hexagonal Ti4GaSn (space group P-6m2, #187), 1 + 1 superlattice
functional: DFT (LDA)
electronic DOS in a window of about ±0.4 eV centered on the Fermi energy: 0.951 states/eV per atom

4H-ZnS (space group P63mc)
functional: GLLB-SC
electron effective mass: 0.21 m_0
experiment: ZnS (F-43m): electron mass = 0.2 m_e (infrared cyclotron resonance in pulsed fields)

indium monoselenide, ultrathin sheet, two layers, parallel, Se over Se
functional: HSEsol
calculated E_gap: 1.90 eV

Ta2SiGe (space group Pmm2)
functional: PW91
electronic DOS in a window of about ±0.4 eV centered on the Fermi energy: 0.403 states/eV per atom

tetragonal NiAuMgZn (space group P4/mmm, #123), 1 + 1 superlattice
functional: MACE-MPA-0 (machine-learned potential)
mean atomic volume: 15.2 Å³ per atom

tetragonal Cs2Sn2IBrCl4 (space group P4/mmm, #123), 2 + 2 superlattice
functional: DFT-PBE
mean atomic volume: 39.1 Å³ per atom

TaS2, sheet
functional: rev-vdW-DF2
ΔHf: -1.10 eV per atom

monoclinic WMoP2SbAs (space group Pm, #6), 2 + 2 superlattice
functional: MACE-MPA-0 (machine-learned potential)
bulk modulus B: 135 GPa